| Formula | Symmetry | System | Functional | Remark | Result | measured |
|---|---|---|---|---|---|---|
| C$_{2}$CrN$_{2}$W$_{3}$ | Fmm2, No. 42 | -2.4% biaxial strain in the (001) plane | r2SCAN | - | density of states within about 0.2 eV of the Fermi energy 0.357 states/eV per atom; E$_{strain}$ 33.98 meV/atom; mean in-plane stress (negative in compression) -24.09 GPa | - |
| CZr | P6$_{3}$/mmc, No. 194 | at 5 GPa | PBE | - | average volume per atom 12.7 Å³/atom | CZr (Fm-3m) at ambient pressure: volume 12.98 Å³/atom (298 K, diffraction) |
| Ge$_{3}$Ni$_{3}$PtSi | Pm, No. 6 | -1.2% biaxial strain in the (001) plane | PBEsol | - | average volume per atom 13.5 Å³/atom | - |
| alpha-GeTe | R3m | +2% biaxial strain in the (0001) plane | PET-OMat-S (machine-learned potential) | - | average volume per atom 28.8 Å³/atom | unstrained GeTe (Fm-3m): volume 27.27 Å³/atom (diffraction) |
| Mg$_{3}$Se$_{4}$Zn | Pm-3m, No. 221 | - | rSCAN | doubtful | density of states within about 0.2 eV of the Fermi energy 0.023 states/eV per atom | - |
| rock salt CTa | - | - | PBE | - | density of states within about 0.2 eV of the Fermi energy 0.321 states/eV per atom; average Fermi velocity 9.444 10⁵ m/s; polycrystalline shear modulus in the Voigt-Reuss-Hill approximation 218.5 GPa; polycrystalline Young's modulus (Hill) 535.8 GPa; elastic stiffness coefficient c$_{11}$ 727.5 GPa; elastic stiffness coefficient c$_{12}$ 125.3 GPa | shear modulus 220 GPa (B1, 300 K), Young's modulus 560 GPa, C11 550 GPa (B1, single crystal, neutron data), C12 150 GPa (B1, single crystal, neutron data) |
| SSe$_{3}$SnTi | - | atomically thin sheet, -2% uniaxial strain along a shortest lattice vector | HSE06 | doubtful | work function 5.74 eV | - |
| BiSb$_{3}$Te$_{6}$ | R3m, No. 160 | - | PBE+D3(BJ) | - | ΔE$_{f}$ -0.15 eV atom⁻¹ | - |
| HgBr2 | P42/nmc | -3% biaxial strain in the (001) plane | r²SCAN+D3(BJ) | without LO-TO splitting | top zone-centre optical mode 175 1/cm | - |
| 3C-SiC | F-43m | +3% biaxial strain in the (111) plane, other dimensions held | PET-OMAD-S (machine-learned potential) | - | E$_{strain}$ 31.21 meV/atom; mean in-plane stress (negative in compression) 15.11 GPa | - |
| MoS$_{4}$W | R3m, No. 160 | +2.25% biaxial strain in the (0001) plane | GFN1-xTB (tight binding) | - | average volume per atom 17.8 Å³/atom | - |
| OZn | P6$_{3}$/mmc, No. 194 | - | PBEsol+D3 | - | ΔE$_{f}$ -1.19 eV atom⁻¹ | OZn (wurtzite, P63mc): formation enthalpy -83.2 kcal/mol |
| TlF | Pm-3m | - | PBEsol | - | lattice constant a 3.326 Å; ρ 10.08 g/cm³; average nearest-neighbor distance 2.881 Å | TlF (Pbcm): density 8.36 g/cm³ (293 K) |
| Al$_{5}$CoCuIrPt$_{2}$ | Pm, No. 6 | on the lattice of CoIrNi2CuAl5 | PBEsol | - | average nearest-neighbor distance 2.468 Å; avg. NN distance at the Pt site (8 neighbors) 2.562 Å | - |
| InLi$_{3}$ | Fm-3m, No. 225 | - | PET-MAD-S 1.6 (machine-learned potential) | - | polycrystalline shear modulus in the Voigt-Reuss-Hill approximation 9.98 GPa; polycrystalline Young's modulus (Hill) 26.34 GPa; elastic stiffness coefficient c$_{11}$ 27.58 GPa; elastic stiffness coefficient c$_{12}$ 22.71 GPa; elastic stiffness coefficient c$_{44}$ 22.91 GPa; Voigt-Reuss-Hill Poisson ratio ν$_{VRH}$ 0.320 | - |
| AgCuIn | I4mm | -0.5% uniaxial strain along [001] | PBEsol | - | average volume per atom 16.5 Å³/atom | - |
| BeCr3Al9 | P63/mmc | - | PBE | - | average volume per atom 14.5 Å³/atom | - |
| MoP | P-6m2 | -2% biaxial strain in the (0001) plane | SevenNet-0 (machine-learned potential) | - | E$_{strain}$ 8.397 meV/atom; mean in-plane stress (negative in compression) -4.592 GPa | - |
| HfSTe | - | sheet, +0.75% biaxial strain in its plane | PET-MAD-S 1.6+D3(BJ) (machine-learned potential) | without LO-TO splitting | top zone-centre optical mode 300 1/cm | - |
| Zn2As2O7 | C2/m | - | PBEsol | - | calculated band-gap energy 1.88 eV | - |
| Al$_{2}$AsP | P3m1, No. 156 | at 1.5 GPa | HSE06@PBE | - | calculated E$_{g}$^dir 2.602 eV | - |
| Ge$_{2}$N$_{4}$Si | Fd-3m, No. 227 | - | AM05 | - | average volume per atom 9.4 Å³/atom | - |
| antifluorite Li2Se | Fm-3m | +1.5% biaxial strain in the (110) plane | PBE | without LO-TO splitting | top zone-centre optical mode 334 1/cm | - |
| Al$_{6}$CuMoRu | I4mm, No. 107 | - | PBE | - | density of states within about 0.2 eV of the Fermi energy 0.394 states/eV per atom | - |
| Cu$_{3}$Ga | Pm-3m, No. 221 | - | LDA | - | average volume per atom 11.6 Å³/atom | - |
| Hf$_{5}$N$_{6}$Ti | P2/m, No. 10 | - | PBEsol | - | ΔE$_{f}$ -1.97 eV atom⁻¹ | - |
| CdSe$_{3}$Te$_{3}$Zn$_{5}$ | P3m1, No. 156 | - | PET-OMAD-S+D3(BJ) (machine-learned potential) | - | average volume per atom 25.2 Å³/atom | - |
| HgS$_{2}$Zn | P3m1, No. 156 | - | optB88-vdW | - | elastic stiffness coefficient c$_{13}$ 56.70 GPa; elastic stiffness coefficient c$_{33}$ 126.9 GPa; elastic stiffness coefficient c$_{44}$ 12.15 GPa; Voigt-Reuss-Hill Poisson ratio ν$_{VRH}$ 0.401; longitudinal wave velocity of the polycrystalline aggregate 3.803 km s⁻¹; v$_{t}$ (polycrystal) 1.546 km s⁻¹ | - |
| GaInP$_{2}$ | Aem2, No. 39 | - | PW91 | doubtful: it includes the strain energy of another functional's geometry | energy difference ΔE with respect to the Pmn21 ordered configuration -2.873 meV/atom | - |
| CuAu-ordered GaAlN2 | P-4m2 | -1.5% biaxial strain in the (110) plane | SevenNet-l3i5 (machine-learned potential) | - | average volume per atom 11.0 Å³/atom | - |
| Au$_{2}$CdGeRu$_{2}$ | P-6m2, No. 187 | - | MACE-MPA-0 (machine-learned potential) | - | average volume per atom 16.4 Å³/atom | - |
| HfO$_{6}$SiSn | P222$_{1}$, No. 17 | P2221 order with 0% unlike pairs | HSE06@PBE | - | calculated band-gap energy 4.31 eV | - |